Calculated properties

r2SCAN+rVV10 predicts that brucite-type H2CoO2 (biaxial ε_∥ = -1.6%, (0001) plane) has a length of lattice vector a of 3.070 Å, a lattice constant c of 4.577 Å, a crystal density of 4.131 g/cm³, a mean nearest-neighbour distance of 1.189 Å, a shortest center-to-vertex distance in the O coordination polyhedron of 0.968 Å and a maximum first-shell bond length around oxygen of 0.968 Å. As measured, unstrained H2CoO2 (CdI2 type, P-3m1) has a = 3.18, c = 4.64 Å. As measured, unstrained H2CoO2 (β, C6 type, P-3m1) has a density of 3.81 g/cm³.

PBE gives cubic VSrO3 (Pm-3m, no. 221) (non-spin-polarized) a length of lattice vector a of 3.858 Å, a crystal density of 5.393 g/cm³ and a mean nearest-neighbour distance of 2.089 Å. Experimentally, VSrO3 (Pm-3m) has a = 3.841 Å (diffraction).

PBE predicts that C54 TiSi2 (Fddd) (-2.4% uniaxial strain along [010]) has a length of lattice vector a of 4.811 Å, a cell parameter along the b axis of 8.064 Å, a lattice constant c of 8.580 Å, a crystal density of 4.153 g/cm³, a mean nearest-neighbour distance of 2.542 Å and a shortest center-to-vertex distance in the Si coordination polyhedron of 2.533 Å. When TiSi2 (Fddd) is measured, a = 4.8, b = 8.27, c = 8.55 Å (quoted from Rosenkranz and Frommeyer, on the paper's own axes). When unstrained TiSi2 (Fddd) is measured, the density is 4.043 g/cm³.

PBEsol gives Co3O4 (Fd-3m) (+2.4% biaxial strain in the (111) plane) a length of lattice vector a of 8.038 Å, a crystal density of 6.168 g/cm³, a mean nearest-neighbour distance of 1.907 Å, a shortest center-to-vertex distance in the O coordination polyhedron of 1.903 Å, a maximum first-shell bond length around oxygen of 1.927 Å and an ε_⊥ (normal to the (111) plane) of -2.394 %. As measured, unstrained Co3O4 (spinel, Fd-3m) has a = 8.11 Å and a density of 6.07 g/cm³.

PBEsol predicts that MgZn3S4 (P3m1) (+1% biaxial strain in the (0001) plane) has a length of lattice vector a of 3.870 Å, a lattice constant c of 12.51 Å, a crystal density of 3.567 g/cm³, a mean nearest-neighbour distance of 2.340 Å, a shortest center-to-vertex distance in the S coordination polyhedron of 2.322 Å and a maximum first-shell bond length around sulfur of 2.457 Å.

PBE gives trigonal PbSiGe2 (P3m1, no. 156) (under 6 GPa pressure) a length of lattice vector a of 4.062 Å, a lattice constant c of 6.873 Å, a crystal density of 6.434 g/cm³, a mean nearest-neighbour distance of 2.448 Å, a shortest center-to-vertex distance in the Ge coordination polyhedron of 2.369 Å and a maximum first-shell bond length around germanium of 2.676 Å.

PBE predicts that hexagonal InC6 (P6/mmm, no. 191) has a length of lattice vector a of 4.267 Å, a lattice constant c of 7.130 Å, a crystal density of 2.761 g/cm³ and a mean nearest-neighbour distance of 1.767 Å.

PBEsol predicts that WCo2Ni2Si7 (R3m) (-0.5% biaxial strain in the (0001) plane) has a length of lattice vector a of 3.755 Å, a lattice constant c of 38.40 Å, a crystal density of 6.543 g/cm³, a mean nearest-neighbour distance of 2.308 Å, a shortest center-to-vertex distance in the W coordination polyhedron of 2.327 Å and a maximum first-shell bond length around tungsten of 2.739 Å.

PBE+D3(BJ) gives trigonal ordered GaSe0.5S0.5 (P3m1, no. 156) (biaxial ε_∥ = -3%, (0001) plane) a length of lattice vector a of 3.582 Å, a lattice constant c of 31.89 Å, a crystal density of 4.693 g/cm³, a mean nearest-neighbour distance of 2.391 Å, a shortest center-to-vertex distance in the S coordination polyhedron of 2.348 Å and a maximum first-shell bond length around sulfur of 2.350 Å.

PBEsol predicts that orthorhombic AlMg10As (Amm2, no. 38) has a length of lattice vector a of 10.18 Å, a cell parameter along the b axis of 3.185 Å, a lattice constant c of 15.70 Å, a crystal density of 2.251 g/cm³, a mean nearest-neighbour distance of 2.996 Å and a shortest center-to-vertex distance in the Mg coordination polyhedron of 2.899 Å.

PBEsol predicts that rhombohedral MoZrN2 (R-3m, no. 166) has a length of lattice vector a of 3.164 Å, a lattice constant c of 14.91 Å, a crystal density of 8.292 g/cm³, a mean nearest-neighbour distance of 2.203 Å, a shortest center-to-vertex distance in the Mo coordination polyhedron of 2.196 Å and a maximum first-shell bond length around molybdenum of 2.196 Å.

PBE predicts that MnFe2Ni3 (Pmma) (+1.5% uniaxial strain along [001]) has a length of lattice vector a of 5.026 Å, a cell parameter along the b axis of 2.509 Å, a lattice constant c of 10.88 Å, a crystal density of 8.295 g/cm³, a mean nearest-neighbour distance of 2.505 Å and a shortest center-to-vertex distance in the Mn coordination polyhedron of 2.509 Å.